Calculated properties

r²SCAN+rVV10 gives Zn4Cs3Sb5O18 in P-62c, hexagonal a shear modulus of 24 GPa and a Young's modulus of 63 GPa.
r2SCAN predicts that ZrCo in Cmcm has a shear modulus of 42 GPa and a Young's modulus of 114 GPa. Experimentally, ZrCo (Pm-3m) has a shear modulus of 49.2 GPa (polycrystal, 296 K, ultrasonic) and a Young's modulus of 132 GPa (polycrystal, 296 K, ultrasonic).
r2SCAN predicts that antiperovskite PbCa3O in Pm-3m, cubic has a shear modulus of 50.4 GPa and a Young's modulus of 117 GPa.
r2SCAN gives ZnCa2N2 in I4/mmm, tetragonal a shear modulus of 49 GPa and a Young's modulus of 124 GPa.